r2SCAN+U gives CrBiO4 [P6_222] a mean atomic volume of 16.7 A^3/atom.
r2SCAN predicts that VPu2CrO6 [P2_1/c] has a magnetization M of 0.90 μ_B/atom.
r2SCAN gives Cr3Fe2MgO8 [R-3m] a highest magnetic moment on any atom of 3.48 μB, a saturation magnetisation μ_0M_s of 0.00 T, a magnitude of the spin polarization at the Fermi level of 100 % and a FM stabilisation energy against the most favourable competing order of -112 meV per magnetic atom.
PBE predicts that LiGdO2 [R-3m] has a D_calc of 6.27 g/cm3, an energy relative to competing phases of 118 meV atom⁻¹ and a cohesive energy per atom of 5.63 eV per atom.
PBE predicts that lithium stannate [C2/m] has a ΔE_f of -1.86 eV per atom.
r2SCAN predicts that WK3N3 [Cmcm] has a ΔE_f of -0.59 eV per atom.
PBE predicts that cesium auride [Fm-3m] has a mean atomic volume of 51.3 A^3/atom. In experiments on CsAu (Pm-3m), the volume is 38.60 Å³/atom (293 K, diffraction).
r2SCAN+U predicts that AlMnLa2O6 [C2/m] has a D_calc of 6.52 g/cm3 and an energy relative to competing phases of 28 meV atom⁻¹.